Computed values

As measured, unstrained C (graphite, P63/mmc) has a bulk modulus of 33.8 GPa (298 K, X-ray compression).
Task: estimate the rev-vdW-DF2 result for graphite (C) [P63/mmc] (+0.5% biaxial strain in the (0001) plane).
Answer: bulk modulus 152 GPa

Experiment gives AlN (wurtzite, P63mc) a bulk modulus of 208 GPa (powder, high-pressure XRD).
Q: What does PBEsol give for wurtzite AlN [P63mc] (+1% biaxial strain in the (0001) plane)?
A: The bulk modulus is 190 GPa.

Q: What does PBEsol give for rock-salt ScSe [Fm-3m]?
A: The bulk modulus is 91 GPa.

Experimentally, Li2S (Fm-3m) at ambient pressure has a bulk modulus of 41 GPa.
Q: What does PBEsol give for antifluorite Li2S [Fm-3m] (at 15 GPa)?
A: The bulk modulus is 95 GPa.

Task: estimate the PBEsol result for Heusler ScPd2Ga.
Answer: bulk modulus 146 GPa

Q: What does PET-OMAD-S (machine-learned potential) give for B3Sb2As [Imm2]?
A: The bulk modulus is 108 GPa.

Q: What does PBEsol give for MgCd2Te3 [P3m1]?
A: The bulk modulus is 40 GPa.

When MgS (Fm-3m) is measured, the bulk modulus is 78.9 GPa (powder, high-pressure equation of state).
Task: estimate the PBEsol result for rock-salt MgS [Fm-3m].
Answer: bulk modulus 79 GPa

Q: What does PET-OMAD-S (machine-learned potential) give for ZrSiO [P4/nmm]?
A: The bulk modulus is 176 GPa.

Task: estimate the r²SCAN result for NbMoSiC [P-6m2].
Answer: bulk modulus 232 GPa

Q: What does PBEsol+D3(BJ) give for GaBP2 [P3m1]?
A: The bulk modulus is 116 GPa.

Task: estimate the PET-OMAD-S (machine-learned potential) result for ordered InP0.75Sb0.25 [P-43m].
Answer: bulk modulus 57 GPa

Q: What does PBEsol give for Mg2ZnO3 [I4/mmm] (biaxially strained by +2.25% in the (001) plane)?
A: The bulk modulus is 147 GPa.

Task: estimate the PET-OMAD-S (machine-learned potential) result for MgCdZnTe3 [P3m1].
Answer: bulk modulus 40 GPa

Task: estimate the PBEsol result for Mg4Te3Se [Cm].
Answer: bulk modulus 38 GPa

Task: estimate the PBEsol result for CaPt5 [P6/mmm].
Answer: bulk modulus 193 GPa

Q: What does PBEsol give for CuAl5 [P2/m]?
A: The bulk modulus is 92 GPa.

Task: estimate the PET-OMAD-S (machine-learned potential) result for alpha′-Ag3In [Pm-3m] (at 2.5 GPa).
Answer: bulk modulus 103 GPa

Measurements on CuInTe2 (I-42d) at ambient pressure find a bulk modulus of 45 GPa (at room temperature).
Task: estimate the PET-OMAD-S (machine-learned potential) result for CuInTe2 [I-42d] (at 1.5 GPa).
Answer: bulk modulus 56 GPa

Task: estimate the PBEsol result for Ti2CuAg [P4/mmm].
Answer: bulk modulus 133 GPa

As measured, unstrained BN (cubic, F-43m) has a bulk modulus of 369 GPa.
Q: What does PBEsol give for BN [F-43m] (+1% biaxial strain in the (111) plane)?
A: The bulk modulus is 360 GPa.

Task: estimate the PET-OMAD-S+D3(BJ) (machine-learned potential) result for Mg2SiSe4 [Fd-3m].
Answer: bulk modulus 67 GPa

Task: estimate the PBEsol result for cubic Laves phase SrPd2.
Answer: bulk modulus 98 GPa

Q: What does PET-OMAD-S (machine-learned potential) give for NbMo2 [P-3m1]?
A: The bulk modulus is 224 GPa.